Computed values

According to DD-RSH-CAM, trigonal Ba₃SrNb₂O₉ (P3̄m1) has a calculated band gap of 5.56 eV.

According to HSE12s, the (10-11) surface of Ta6Nb (R-3) (8.2 Å film) has a calculated band gap of 0.00 eV.

At the HSE06 level, the (110) surface of Nb8Sn (I4/mmm) (13.9 Å film) shows a calculated band gap of 0.00 eV.

At the HSE06 level, monoclinic AgCu₉ (C2/m) shows a calculated band gap of 0.00 eV.

According to B3LYP, SrYCuSeTe2 (Cmcm) has a calculated band gap of 1.84 eV.

According to HSE06, monoclinic Cd₄HgTe₅ (Cm) has a calculated band gap of 1.14 eV. As measured, Cd4HgTe5 (alloy, F-43m) has a band gap of 1.05 eV (300 K, optical transmission).

According to HSEsol, orthorhombic CdZnO₂ (Cmc2₁) has a calculated band gap of 1.24 eV.

According to DSH, orthorhombic InAl₂PSb₂ (Imm2) has a calculated band gap of 1.63 eV.

At the HSE06 level, a (110) film of MgScRhPd (about 11 Å thick) shows a calculated band gap of 0.00 eV.

According to HSE06, NiAg2Al4 (I4mm) has a calculated band gap of 0.00 eV.

According to PBEsol, the (112̄0) surface plane of trigonal PdCo₂NiGe₂ (P3m1) (thickness t = 4.0 Å) has a calculated band gap of 0.00 eV.

At the TASK level, TiTaNbRu3 (P4mm) shows a calculated band gap of 0.00 eV.

According to HISS, the (010) surface plane of orthorhombic In₄GaP₄As (Imm2) (thickness t = 6.2 Å) has a calculated band gap of 1.01 eV.

At the SG4 level, the (110) surface of Ti6C3N2 (C2/m) (13.0 Å film) shows a calculated band gap of 0.00 eV.

According to r2SCAN+rVV10, the (101) surface plane of tetragonal Y₆In₃O₂ (I4/mmm) (thickness t = 13.7 Å) has a calculated band gap of 0.00 eV.

According to HSE06, a sheet of triclinic cobalt(II) hexafluoroantimonate (P1̄) (layer number N = 1) has a calculated band gap of 4.71 eV.